Experimentally, NH4BPO4F (P213) has a volume of 9.11 Å³/atom (293 K, diffraction). With r2SCAN meta-GGA, we obtain for NH4BPO4F (space group P2_13) a volume of 9.2 Å³ per atom.
With r2SCAN+rVV10, we obtain for Rb3KTl2Cl6 (space group C2/m) a volume of 33.3 Å³ per atom.
With r2SCAN meta-GGA, we obtain for Ca4Zn3In intermetallic (space group I4/mmm) a volume of 25.5 Å³ per atom.
Calculations on La2SbO (space group P4/nmm) with r2SCAN+rVV10 yield a volume of 25.7 Å³ per atom.
Calculations on GdFe4Al8 intermetallic (space group I4/mmm) with r2SCAN meta-GGA yield a volume of 14.7 Å³ per atom.
With r2SCAN meta-GGA, we obtain for CaPdGa3 intermetallic (space group Cmcm) a volume of 19.0 Å³ per atom.
Calculations on sodium scandium plutonium bromide (NaScPuBr6) (space group P-31c) with r2SCAN+rVV10 yield a volume of 31.0 Å³ per atom.
Calculations on titanium niobium telluride (TiNb2Te4) (space group C2/m) with r2SCAN meta-GGA yield a volume of 24.7 Å³ per atom.